Computed values

DFT-LDA predicts that KLi2LaP2 (space group P-3m1) has a calculated band gap of 1.05 eV.
GFN1-xTB (tight binding) gives Ga2Al2P3As (space group P3m1) a volume of 22.1 Å³/atom.
optB88-vdW predicts that Zr3Te2 (space group I4/mmm) has a density of states within about 0.2 eV of the Fermi level of 0.601 states/eV per atom.
r2SCAN+D3(BJ)-ATM gives BaCdMgTe3 (space group Cmcm) (remark: doubtful: it includes the strain energy of another functional's geometry) a formation energy of -1.15 eV/atom.
DFT-LDA gives CaAl2La (space group Fm-3m) a bulk modulus of 51 GPa.
PET-OMat-S (machine-learned potential) gives Cu2HgBrCl2I (space group P1) a lowest optical phonon at the zone centre (negative if imaginary) of 30.74 cm⁻¹.
HSE06 hybrid DFT gives Cr2Co (space group Fd-3m) (-1.5% equibiaxial strain in (111), other strain components zero) an energy relative to the unstrained cell of 9.981 meV/atom and a mean in-plane stress, positive in tension of -9.947 GPa.
HSE06 hybrid DFT gives CrSn2 (space group I4/mmm) a volume of 18.2 Å³/atom. When CrSn2 (Fddd) is measured, the volume is 19.60 Å³/atom (diffraction).
r2SCAN meta-GGA predicts that Li2GeSSe2 (space group Cmc21) has a volume of 22.7 Å³/atom.
r2SCAN+D4 predicts that Cs3Bi3Se5S (space group Cm) has an electron effective mass of 0.21 m_e.
MACE-MPA-0 (machine-learned potential) gives CuSbAs2 (space group I-42d) a bulk modulus of 62 GPa.
HSE06 hybrid DFT gives RhPtAl2 (space group Cmmm) a density of states within about 0.2 eV of the Fermi level of 0.215 states/eV per atom, a mean Fermi velocity of 10.06 10⁵ m/s, a shear modulus (Hill average) of 89.02 GPa, a Young's modulus (Hill average) of 234.0 GPa, a Poisson's ratio (Hill average) of 0.314 and a longitudinal speed of sound in a polycrystal of 5.559 km/s.
DFT (PBEsol) gives Ba2Al3GaSe8 (space group Pm) a volume of 28.0 Å³/atom.
DFT (PBEsol) gives barium hexafluoroiridate(IV) (BaIrF6) (space group R-3m) (+1.5% biaxial strain parallel to (11-20)) a density of states within about 0.2 eV of the Fermi level of 0.936 states/eV per atom, a spin polarisation near the Fermi level of -98.07 %, a largest spin moment on one atom of 0.550 μB, an energy relative to the unstrained cell of 1.742 meV/atom and a mean in-plane stress, positive in tension of 1.172 GPa.
DFT (PBEsol) gives Li2YAlO4 (space group I-42m) a formation energy of -2.86 eV/atom.
HISS+SOC predicts that In2GaAlAs4 (space group I-4) has a volume of 25.0 Å³/atom.